DFT results

formula; symmetry; system; functional; cell volume per atom [Å3/atom]; experiment
BaMg₂Sb₂; P3̄m1, No. 164; at 1.5 GPa; AM05; 30.8; BaMg2Sb2 (P-3m1) at ambient pressure: volume = 31.92 Å³/atom (diffraction)
B3 BeS; -; -; PBEsol; 14.1; -
In₂AlAs₃; I4̄m2, No. 119; -; LDA; 25.6; -
CdGeN2; R-3m; -; PBEsol; 11.0; -
AlB₂N₂P; I4̄m2, No. 119; -3.6% uniaxial strain along [100]; PET-MAD-S 1.6 (machine-learned potential); 9.2; -
rock-salt TiC; Fm-3m; at 6 GPa; r2SCAN; 9.9; TiC (Fm-3m) at ambient pressure: volume = 10.13 Å³/atom (diffraction)
cassiterite (SnO₂); -; -; PET-MAD-S 1.6 (machine-learned potential); 12.1; volume = 11.92 Å³/atom (diffraction)
BeZnS2; P3m1; +2% uniaxial strain along [0001]; rSCAN; 17.1; -